Simulation summary

SnSb<sub>2</sub>Te<sub>4</sub> (R-3m), -1% [1-100] uniaxial strain by TASK → computed band gap 0.56 eV
CaClAt (P4/nmm) by mBEEF → computed band gap 3.97 eV
ordered Sn<sub>0.5</sub>Ge<sub>0.5</sub>Se<sub>2</sub> (C2/m) by optB88-vdW → computed band gap 0.00 eV
Zn<sub>3</sub>Cd<sub>3</sub>S<sub>2</sub>Se<sub>4</sub> (P3m1) by M06-SX → computed band gap 1.88 eV
CaBaLi<sub>2</sub>Sb<sub>2</sub> (P-3m1) by r2SCANh → computed band gap 0.99 eV
Sn<sub>2</sub>AuCa<sub>3</sub> (P4/mmm) by hybrid DFT (HSE06) → computed band gap 0.00 eV
TaTi<sub>2</sub>Mg (Cmmm) by BEEF-vdW → computed band gap 0.00 eV
cubic CeO<sub>2</sub>, biaxial ε<sub>∥</sub> = -3%, (110) plane by r2SCAN0+SOC → computed band gap 4.56 eV [experiment: unstrained CeO2 (fluorite, Fm-3m): band gap = 3.25 eV (powder, diffuse reflectance)]
Sc<sub>4</sub>AsP<sub>2</sub>Te (Cmmm) by hybrid DFT (HSE06) → computed band gap 0.00 eV
PtTiZr (I4mm) by HISS+SOC → computed band gap 0.00 eV
As3P (P-1) by PBE0 → computed band gap 0.92 eV
Ti<sub>2</sub>Se (P4/nmm), with the lattice vectors of Zr<sub>2</sub>Se by HSE12s+SOC → computed band gap 0.00 eV
ordered SnTe<sub>0.75</sub>Se<sub>0.25</sub> (C2) by DFT (r2SCAN) → computed band gap 0.00 eV
MoCaSr<sub>2</sub>O<sub>6</sub> (C2/m) by HISS → computed band gap 4.49 eV [experiment: MoCaSr2O6 (P21/c): band gap = 2.7 eV (powder, diffuse reflectance)]
NbW3CN3 (Pmm2) by r2SCAN+SOC → computed band gap 0.00 eV
LiAgNaSb (P6<sub>3</sub>mc), +1% biaxial (0001) strain at constant perpendicular cell length by SCAN → computed band gap 0.00 eV
PtTa<sub>2</sub> (I4/mcm) by HSE12 → computed band gap 0.00 eV
Te2Se (P63mc), +3% uniaxial strain along [1-100], other dimensions held by evGW0@PBEsol → computed band gap 0.51 eV
AlInSi2S6 (Cm), -1.2% uniaxial strain along [100] by HISS → computed band gap 2.28 eV
GaMn<sub>2</sub>W (Fm-3m) by hybrid DFT (HSE06) → computed band gap 0.00 eV
IrTaGe (F-43m), with the lattice vectors of TaIrSi by hybrid DFT (HSE06) → computed band gap 1.63 eV [experiment: unstrained IrTaGe (cubic half-Heusler (LiAlSi-type), F-43m): band gap = 1.64 eV (ceramic, 300 K, UV-vis diffuse reflectance)]
ordered Sc<sub>0.5</sub>Al<sub>0.5</sub>N (P4/mmm), biaxial ε<sub>∥</sub> = +1.6%, (001) plane by DFT (r2SCAN) → computed band gap 1.17 eV
Al<sub>2</sub>InPAs<sub>2</sub> (Imm2), at 0.5 gigapascals by hybrid DFT (HSE06) → computed band gap 2.20 eV
monoclinic ZrO<sub>2</sub>, -2.4% [010] uniaxial strain by hybrid DFT (HSE06) → computed band gap 5.39 eV [experiment: unstrained ZrO2 (P21/c): band gap = 5.5 eV]
AlCdAuTe<sub>3</sub> (Cm) by SCAN (remark: doubtful: the gap is so narrow that the bands may be crossed or inverted) → computed band gap 0.06 eV
InPdTiLi (F-43m) by hybrid DFT (HSE06) → computed band gap 0.84 eV
HfZr2Pt3Ni3Zn3 (Imm2) by hybrid DFT (HSE06) → computed band gap 0.00 eV
CuAu<sub>2</sub>Si (P4/mmm) by rev-vdW-DF2 → computed band gap 0.00 eV
V<sub>3</sub>TaHf<sub>2</sub>C<sub>4</sub> (C2) by WC → computed band gap 0.00 eV
Au2CdSnSeTe3 (Cm) by DFT (PBEsol) → computed band gap 0.00 eV
CuPtTiMg (F-43m), with the lattice vectors of MgTiPtPd by BLYP → computed band gap 0.00 eV
Ag3TlBi2O6 (C2/m) by hybrid DFT (HSE06) → computed band gap 2.33 eV